Formula & Space group & Case & Functional & Remark & Volume [Å³ per atom] & measured \\
\hline
ZnSn$_{3}$S$_{4}$ & R$\bar{3}$m, no. 166 & - & MACE-MPA-0 (machine-learned potential) & - & 22.8 & - \\
Cd3ZnN & Pm-3m & - & SCAN & - & 19.0 & - \\
Fe3C2 & I4/mmm & - & GGA-PBE & - & 9.2 & - \\
ordered In$_{0.75}$Ga$_{0.25}$As & Amm2, no. 38 & at 4 GPa & MACE-MPA-0 (machine-learned potential) & - & 26.5 & - \\
Al3B5N8 & Pmm2 & - & LDA & - & 9.6 & - \\
lithium orthovanadate (Li$_{3}$VO$_{4}$) & Pmn2$_{1}$, no. 31 & - & PET-MAD-S 1.6 (machine-learned potential) & - & 10.5 & volume 10.65 Å³/atom (diffraction) \\
α-Ga2O3 & R-3c & +2% uniaxial strain along [0001] & GFN1-xTB (tight binding) & - & 10.5 & unstrained Ga2O3 (C2/m): volume 10.44 Å³/atom (273 K, diffraction) \\
Sc2Ga2As3N & I4/mmm & - & PBEsol+SOC & - & 17.4 & - \\
GeSiN2O & Cc & - & PET-OMAD-S (machine-learned potential) & - & 12.9 & - \\
CdZn$_{6}$Se$_{3}$Te$_{4}$ & R3m, no. 160 & - & Stillinger-Weber (force field) & - & 26.5 & - \\
Zn2CdS3 & Cmc21 & - & GGA-PBE & - & 22.0 & - \\
AgScS$_{2}$ & R3m, no. 160 & - & GGA-PBE & - & 21.1 & - \\
iridium ditelluride (IrTe$_{2}$) & P$\bar{3}$m1, no. 164 & - & rVV10 & - & 25.9 & IrTe2 (C2): volume 23.77 Å³/atom (100 K, diffraction) \\
ordered Bi$_{2}$S$_{0.5}$Se$_{0.5}$Te$_{2}$ & C2/m, no. 12 & - & PET-MAD-S 1.6+D3(BJ) (machine-learned potential) & - & 32.0 & - \\
TiCo$_{2}$Mn & Fm$\bar{3}$m, no. 225 & - & r²SCAN & doubtful & 12.5 & - \\
Zr2NbCN2 & Immm & - & GGA-PBEsol & - & 11.6 & - \\